Simulation summary

Calculations on FeMnPt₆ [Fm-3m, cubic] with PET-OMat-S (machine-learned potential) (remark: without LO-TO splitting) yield a maximum zone-center phonon frequency (no LO-TO splitting) of 205 cm^-1.
Calculations on Mg2STe [P-4m2] with PET-OMat-S (machine-learned potential) (remark: without LO-TO splitting) yield a maximum zone-center phonon frequency (no LO-TO splitting) of 292 cm^-1.
With MACE-MPA-0 (machine-learned potential), we obtain for Al₃CoCu₃ [Imm2, orthorhombic] (remark: without LO-TO splitting) a maximum zone-center phonon frequency (no LO-TO splitting) of 326 cm^-1.
Calculations on spinel Y2CdS4 [Fd-3m] (at 1.5 GPa) with r²SCAN (remark: without LO-TO splitting) yield a maximum zone-center phonon frequency (no LO-TO splitting) of 346 cm^-1.
With SevenNet-0 (machine-learned potential), we obtain for C₂NbTa [P-6m2, hexagonal] (remark: without LO-TO splitting) a maximum zone-center phonon frequency (no LO-TO splitting) of 590 cm^-1.
With PET-OMat-S (machine-learned potential), we obtain for YPtBi [F-43m] (-1.5% biaxial strain in the (111) plane) (remark: without LO-TO splitting) a maximum zone-center phonon frequency (no LO-TO splitting) of 160 cm^-1.
Calculations on CoFe₂Pt [Pmm2, orthorhombic] with EAM (force field) (remark: without LO-TO splitting) yield a maximum zone-center phonon frequency (no LO-TO splitting) of 270 cm^-1.
With vdW-DF-cx, we obtain for CsCl-type RuTa (remark: without LO-TO splitting) a maximum zone-center phonon frequency (no LO-TO splitting) of 146 cm^-1.
Calculations on Cd₂SSe [P3m1, trigonal] (+1.5% strain along the [0001] axis, no transverse cell relaxation) with MACE-MPA-0+D3(BJ) (machine-learned potential) (remark: without LO-TO splitting) yield a maximum zone-center phonon frequency (no LO-TO splitting) of 248 cm^-1.
With revPBE, we obtain for AlInSb₂ [P3m1, trigonal] (with the lattice vectors of InGaSb₂) (remark: without LO-TO splitting) a maximum zone-center phonon frequency (no LO-TO splitting) of 292 cm^-1.
With GGA-PBEsol, we obtain for AgCsO [Cmcm, orthorhombic] (with the lattice vectors of CsAuO) (remark: without LO-TO splitting) a maximum zone-center phonon frequency (no LO-TO splitting) of 512 cm^-1.
Calculations on MoO₉Te₂ [Cmmm, orthorhombic] with PET-OMat-S (machine-learned potential) (remark: without LO-TO splitting) yield a maximum zone-center phonon frequency (no LO-TO splitting) of 850 cm^-1.
With Tersoff (force field), we obtain for hexagonal-diamond Ge [P6₃/mmc, hexagonal] (+1.2% [11-20]/[0001] shear strain) (remark: without LO-TO splitting) a maximum zone-center phonon frequency (no LO-TO splitting) of 333 cm^-1. Measurements on unstrained Ge (4-layer polytype, P63/mmc) find a highest zone-centre phonon of 299 cm⁻¹ (powder, Raman).
With PET-OMAD-S (machine-learned potential), we obtain for ScTi6Mo [P-6m2] (remark: without LO-TO splitting) a maximum zone-center phonon frequency (no LO-TO splitting) of 278 cm^-1.
Calculations on AgGa₂Li [P2/m, monoclinic] with MACE-MPA-0 (machine-learned potential) (remark: without LO-TO splitting) yield a maximum zone-center phonon frequency (no LO-TO splitting) of 314 cm^-1.
Calculations on Ba₃Te₇Zr₂ [I4/mmm, tetragonal] with MACE-MPA-0 (machine-learned potential) (remark: without LO-TO splitting) yield a maximum zone-center phonon frequency (no LO-TO splitting) of 177 cm^-1.